DFT (r2SCAN) predicts that Cs3RbTe2 (P-4m2) has a lattice constant a of 6.273 Å, a lattice constant c of 8.868 Å, a density of 3.519 g/cm³ and a mean distance to the nearest neighbour of 3.830 Å. DFT (LDA) predicts that KNa₃H₂O₂Cl₂ (Pm) has an electron effective mass of 0.41 m_e. PBEsol+D3(BJ) gives CaClI (C2/m) (+1.5% uniaxial strain parallel to [001]) a theoretical smallest direct gap of 4.077 eV. PET-MAD-S 1.6+D3(BJ) (machine-learned potential) gives Cs₂CaH₂F₂ (I4/mmm) a shear modulus (Hill average) of 15.53 GPa, a Young's modulus (Hill average) of 38.68 GPa, an elastic constant C11 of 70.33 GPa, an elastic constant C12 of 14.07 GPa, an elastic constant C13 of 8.40 GPa and an elastic constant C33 of 37.61 GPa. SevenNet-l3i5 (machine-learned potential) gives Ta4Mo (R-3m) (+1.5% uniaxial strain along [11-20]) (remark: without LO-TO splitting) a highest zone-center phonon of 170 cm-1. DFT (PBEsol) predicts that Sc₂VZnN (P4/mmm) has an elastic constant C13 of 81.99 GPa, an elastic constant C33 of 329.3 GPa, an elastic constant C44 of 87.69 GPa, a largest spin moment on one atom of 0.879 μB, a Drude plasma energy (mean over directions) of 2.848 eV and a Drude plasma energy (in the basal plane) of 2.407 eV. hybrid DFT (HSE06) gives Zn3Mg2STe4 (R3m) a theoretical band gap of 1.40 eV. DFT (PBEsol) gives MgCd2O3 (P-3m1) (remark: without LO-TO splitting) a highest zone-center phonon of 496 cm-1. rVV10 gives AsSeBr (P2₁/m) (constrained to the AsSeCl lattice) a lowest optical phonon at the zone centre (negative if imaginary) of 69.88 cm⁻¹. DFT (PBEsol) gives CsBe₄P₃ (P4/mmm) (+1% uniaxial strain parallel to [100]) (remark: without LO-TO splitting) a highest zone-center phonon of 605 cm-1. DSH predicts that Mg₂SiO₄ (dimagnesium silicate) (P3̄m1) ((0001) biaxial strain, ε_∥ = +1.5%, ε_⊥ = 0) has a theoretical smallest direct gap of 8.599 eV. Experimentally, unstrained Mg2SiO4 (forsterite, olivine, Pnma) has a band gap of 8.8 eV (approximate). DFT (r2SCAN) predicts that TaNiGe₂ (P4/mmm) has a density of states within about 0.2 eV of the Fermi level of 1.009 states/eV per atom, a mean Fermi velocity of 3.100 10⁵ m/s, a Drude plasma energy (mean over directions) of 5.433 eV, a Drude plasma energy (in the basal plane) of 6.225 eV, a Drude plasma energy (along c) of 3.326 eV and a resistivity times mean free path, ρλ (mean over directions) of 8.054 10⁻¹⁶ Ω m². LAK predicts that Rb₂AgRhH₆ (P3̄m1) has a formation energy of -0.33 eV/atom. PET-OMat-S+D3(BJ) (machine-learned potential) predicts that In2GaAlSb4 (I-4) has a volume of 31.8 Å³/atom. r2SCAN0 gives γ-dinickel orthosilicate (under biaxial strain of -1.5% in the (111) plane) (remark: doubtful) a largest spin moment on one atom of 1.767 μB. In experiments on unstrained Ni2SiO4 (Pnma), the ordered moment is 2.03 μB (for Ni, 2 K, neutron powder diffraction). DFT (r2SCAN) predicts that ScYN₂ (P2/m) (remark: doubtful) has an electron effective mass of 0.23 m_e. DFT (r2SCAN) gives ScAgSiSn (Pmmm) a volume of 19.2 Å³/atom. hybrid DFT (HSE06) gives Cs₂Ag₂HfSe₃S (P1) a theoretical band gap of 2.73 eV. RPA@r2SCAN gives Sc₂InGaN₄ (Pm) a formation energy of -1.00 eV/atom. r2SCAN+D3(BJ) predicts that Sr₂HgMoO₆ (I4/m) has a formation energy of -2.29 eV/atom. DFT (r2SCAN) gives Cs₂AgRhCl₆ (P3̄m1) (under biaxial strain of +2% in the (101̄0) plane) a theoretical band gap of 1.74 eV. DFT (PBEsol) predicts that CaCd₃ (Pm3̄m) (constrained to the CaIn₃ lattice) has a density of states within about 0.2 eV of the Fermi level of 0.549 states/eV per atom, a mean Fermi velocity of 8.109 10⁵ m/s, a Drude plasma energy (mean over directions) of 7.250 eV and a resistivity times mean free path, ρλ (mean over directions) of 9.279 10⁻¹⁶ Ω m². hybrid DFT (HSE06) gives TaPd₂ (Cmcm) ((001) biaxial strain, ε_∥ = +1.6%, ε_⊥ = 0) (remark: doubtful) a theoretical band gap of 0.00 eV. PBEsol+DMFT gives VGe2 (P6222) a theoretical band gap of 0.00 eV.